According to vdW-DF2, HgPbTe$_{2}$ (space group P4/mmm) has a density of states within about 0.2 eV of the Fermi level of 0.450 states/eV per atom, a mean Fermi velocity of 3.778 10⁵ m/s, a shear modulus (Hill average) of 13.02 GPa, a Young's modulus (Hill average) of 34.07 GPa, an elastic constant C11 of 48.26 GPa and an elastic constant C12 of 25.76 GPa.
At the EAM (force field) level, Ti$_{2}$AlCu (space group P4mm) shows a shear modulus (Hill average) of 24.12 GPa, a Young's modulus (Hill average) of 64.63 GPa, an elastic constant C11 of 126.5 GPa, an elastic constant C12 of 43.47 GPa, an elastic constant C13 of 66.70 GPa and an elastic constant C33 of 61.86 GPa.
According to GGA-PBEsol, Li$_{2}$Sn$_{2}$O$_{5}$ (space group Ccc2) (uniaxially strained by +1% along [010]) has a volume of 15.1 Å³/atom.
According to r²SCAN, ScInGa$_{2}$O$_{6}$ (space group R3) has a mean electron effective mass of 0.31 m_e.
According to Stillinger-Weber (force field), a sheet of MoTe$_{2}$ (in-plane uniaxial ε = +4.5%, ⊥ shortest lattice translation) has an energy relative to the unstrained cell of 18.02 meV/atom and a uniaxial stress, positive in tension of 3.433 N/m.
At the GGA-PBE level, IrMnSb (space group F-43m) (on the lattice of NiMnSb) shows a density of states within about 0.2 eV of the Fermi level of 0.352 states/eV per atom, a mean Fermi velocity of 4.840 10⁵ m/s, a spin polarisation near the Fermi level of 96.78 % and a largest spin moment on one atom of 3.038 μB.
According to GGA-PBE, V$_{2}$O$_{5}$ (space group I4/mmm) has a volume of 15.7 Å³/atom. As measured, V2O5 (Pmmn) has a volume of 12.80 Å³/atom (292 K, diffraction).
According to PET-OMat-S (machine-learned potential), wurtzite CdO has an elastic constant C44 of 24.44 GPa, a Poisson's ratio (Hill average) of 0.387, a longitudinal speed of sound in a polycrystal of 4.410 km/s, a transverse speed of sound in a polycrystal of 1.892 km/s and an elastic Debye temperature of 247.2 K. Experimentally, CdO (cubic, Fm-3m) has a Debye temperature of 415 K.
According to DFT-LDA, AlB$_{3}$As$_{4}$ (space group P$\bar{4}$3m) has a calculated smallest direct gap of 1.037 eV.
At the GGA-PBE level, RbFe$_{2}$S$_{3}$ (space group Cmcm) (uniaxially strained by +1.6% along [100]) shows a longest distance from S to its first shell of neighbours of 2.192 Å and a mean transverse strain of -0.464 %.
At the GW (G0W0 from PBEsol) level, hexagonal La2O3 (space group P-3m1) (+2% uniaxial strain along [0001]) shows a calculated band gap of 5.54 eV. In experiments on unstrained La2O3 (P-3m1), the band gap is 6.0 eV.
According to HSE06@PBE, a sheet of Al$_{6}$TeSe$_{3}$S$_{2}$ has a calculated band gap of 2.74 eV.
According to HSE, clausthalite (PbSe) ((001) biaxial strain, ε = +1.6%) has a calculated smallest direct gap of 0.967 eV. Measurements on unstrained PbSe (rocksalt, Fm-3m) find a smallest direct gap of 0.29 eV (300 K, direct).
At the SevenNet-0 (machine-learned potential) level, CuCd$_{2}$ZnO$_{4}$ (space group Pm) shows a volume of 14.3 Å³/atom.
According to HSE06@PBE, BaSrPbZrO$_{6}$ (space group F$\bar{4}$3m) has a calculated band gap of 4.20 eV.
At the MACE-MPA-0+D3(BJ) (machine-learned potential) level, Bi$_{2}$S$_{2}$Te (space group I4$_{1}$md) shows a lowest optical phonon at the zone centre (negative if imaginary) of -36.83 cm⁻¹.
According to DFT-LDA, rutile VO$_{2}$ has a net magnetic moment of 0.28 μB/atom.
At the r²SCAN level, ordered Ge$_{0.2}$Sn$_{0.8}$S$_{0.4}$Te$_{0.6}$ (space group I4mm) (P = 0.5 GPa) (remark: doubtful: the gap is so narrow that the bands may be crossed or inverted) shows a calculated band gap of 0.06 eV.
According to DFT-LDA, Fe3Co2 (space group Fmmm) (+2.25% biaxial strain in the (001) plane, other dimensions held) has a net magnetic moment of 2.17 μB/atom.
According to DFT-LDA, Sn3ZnO4 (space group Pmm2) (+3% biaxial strain in the (001) plane, other dimensions held) has a calculated smallest direct gap of 1.859 eV.
At the GFN1-xTB (tight binding) level, ordered In$_{0.5}$Ga$_{0.25}$Al$_{0.25}$N (space group P3m1) ((0001) biaxial strain, ε = -0.5%) shows a volume of 14.9 Å³/atom.
At the AM05 level, Li$_{2}$SbBiO$_{6}$ (space group R3) shows a volume of 12.4 Å³/atom.
At the PET-OMat-S (machine-learned potential) level, beta-FeP4 (space group C2/c) (-3% biaxial strain in the (001) plane) shows a volume of 13.8 Å³/atom. Measurements on unstrained FeP4 (C2/c) find a volume of 14.55 Å³/atom (diffraction).
According to DFT-LDA, beta-SnS (space group Cmcm) has a calculated smallest direct gap of 0.565 eV. Measurements on SnS (alpha-SnS, orthorhombic Pnma) find a smallest direct gap of 1.3 eV (single crystal, 300 K, spectroscopic ellipsometry).